Simulation summary

compound  space group  system  method  remark  result  experiment
Bi₂In₂TiAs  P6̄m2, no. 187  at 1 GPa  DFT-LDA  -  mean atomic volume 30.9 A^3/atom  -
Hf₂BiKO₆  Pmm2, no. 25  -  PBE0@PBE  -  theoretical direct band gap 5.471 eV  -
Ge₃Si₃N₈  Pm, no. 6  -3% biaxial strain in the (001) plane  DFT (PBEsol)  doubtful  directional harmonic mean hole mass ⟨1/mh*⟩⁻¹ 8.903 m_e  -
GeSiSb₂O  Cc, no. 9  -  DFT (PBEsol)  -  lattice parameter along the a axis 11.30 Å; unit-cell parameter b 6.519 Å; unit-cell parameter c 6.440 Å; ρ 5.042 g/cm^3; average nearest-neighbor distance 2.082 Å; conventional unit cell angle β 90.79 degrees  -
Ga3TeS2  -  sheet, +3% uniaxial strain in its plane, at right angles to a shortest lattice vector, other dimensions held  DFT (PBE)  -  ionization potential 5.66 eV  -
Zn2SSe  P-4m2  -1.5% biaxial strain in the (110) plane  DFT (PBE)  -  lattice parameter along the a axis 3.959 Å; unit-cell parameter c 5.504 Å; ρ 4.657 g/cm^3; average nearest-neighbor distance 2.390 Å; shortest Se nearest-neighbour distance 2.454 Å; longest Se–X distance (X = first-shell neighbor) 2.454 Å  -
TaGe₂Sb  P3m1, no. 156  -  DFT-LDA  doubtful: it includes the strain energy of another functional's geometry  formation energy from the elements 0.35 eV atom⁻¹  -
WSeTe  -  sheet  DFT (PBEsol)  -  theoretical direct band gap 1.504 eV  -
ZrHfSrBaO₆  P2/m, no. 10  at 2 GPa  DFT-LDA  -  theoretical band gap 3.27 eV  -
InGaO3  Cm  -  DFT (PBE)  -  theoretical band gap 1.25 eV  InGaO3 (β-Ga2O3 type, C2/m): band gap = 3.3 eV (approximate)
rocksalt SnSe  -  -  PW91  -  compression modulus 50 GPa  SnSe (GeS-type orthorhombic (Phase I), Pnma): bulk modulus = 39.8 GPa (powder, 300 K, EOS fit to synchrotron XRD P-V data)
Mo₂Se₃Te  Imm2, no. 44  -3% biaxial strain in the (010) plane  r2SCAN+D3(BJ)  -  mean atomic volume 20.8 A^3/atom  -
HfSiO₄  Cmc2₁, no. 36  -  MACE-MPA-0+D3(BJ) (machine-learned potential)  -  mean atomic volume 23.3 A^3/atom  HfSiO4 (I41/amd): volume = 10.73 Å³/atom (diffraction)
Al₈Ga₈Ni₇Hf₆  Fm3̄m, no. 225  -  DFT (PBE)  -  net spin moment 0.00 Bohr magnetons per atom  -
CrHgSr₂S₄  P4/mmm, no. 123  -  MACE-MPA-0 (machine-learned potential)  -  mean atomic volume 29.0 A^3/atom  -
Ge₃Sn  P4̄m2, no. 115  -  GFN1-xTB (tight binding)  -  Hill-averaged shear modulus GH 21.49 GPa; E_VRH 58.24 GPa; C11 91.74 GPa; C12 55.93 GPa; C13 54.71 GPa; C33 89.46 GPa  -